First-principles data

C14 TiCr2 [P63/mmc], -3% biaxial strain in the (0001) plane
functional: HSE06
theoretical band gap: 0.00 eV

Cu2MnSn [Fm-3m], ↑↑↓↓
functional: LDA
largest spin moment on one atom: 3.248 μB
experiment: Cu2MnSn (Heusler, Fm-3m): ordered moment = 4.1 μB (for Mn)

CaCd2S3 [C2/m], using the CaMg2S3 cell parameters
functional: HSE06
theoretical band gap: 2.74 eV

Sc5OsPd4 [P4/mmm]
functional: HSE06
lowest optical phonon at the zone centre (negative if imaginary): 46.67 cm⁻¹

Cd6TiO8 [Fm-3m]
functional: HSE06
formation energy: -1.47 eV/atom

Ti4CrN4 [I4/m]
functional: r²SCAN+rVV10
volume: 10.2 Å³/atom

In3AlN2As2 [Pmm2]
functional: PET-MAD-S 1.6 (machine-learned potential)
formation energy: -0.19 eV/atom

FeB-type MnB, +0.75% uniaxial deformation along [010]
functional: PBEsol+DMFT
theoretical band gap: 0.00 eV
experiment: unstrained MnB (Pnma): band gap = 0 eV (a metal, no gap)

ScTi2N3 [P-3m1], on the lattice of ScHf2N3
functional: PBEsol+DMFT
largest lasting moment of a d shell in the paramagnet: 0.114 μB
largest instantaneous moment of a d shell: 1.410 μB
mass enhancement of the quasiparticles: 1.214

ZrPd2Ga [Fm-3m]
functional: r2SCAN
formation energy: -0.76 eV/atom

Cu3AsS4 [P-43m], -2.4% (001) biaxial strain
functional: HSEsol
theoretical band gap: 0.00 eV
experiment: unstrained Cu3AsS4 (Pmn21): band gap = 1.28 eV (powder, diffuse reflectance absorption edge)

Rh7Zn [Fm-3m]
functional: PBEsol
shear modulus (Hill average): 139.8 GPa
Young's modulus (Hill average): 357.7 GPa
elastic constant C11: 397.8 GPa
elastic constant C12: 206.4 GPa
elastic constant C44: 180.2 GPa
Poisson's ratio (Hill average): 0.279

Cu2HgGeSe3Te [Ama2]
functional: PBEsol
formation energy: -0.17 eV/atom

W2CoPt4Cu [P4/mmm]
functional: EAM (force field)
remark: without LO-TO splitting
highest zone-center phonon frequency: 213 cm-1

KHgNO3Cl2 [P63/mmc]
functional: SevenNet-l3i5 (machine-learned potential)
elastic constant C44: 4.02 GPa
Poisson's ratio (Hill average): 0.384
longitudinal speed of sound in a polycrystal: 2.286 km/s
transverse speed of sound in a polycrystal: 0.991 km/s
elastic Debye temperature: 120.2 K

Sc4AsTeSeS [P2/m], using the Sc4SbTeSeS cell parameters
functional: r2SCAN
density of states within about 0.2 eV of the Fermi level: 0.523 states/eV per atom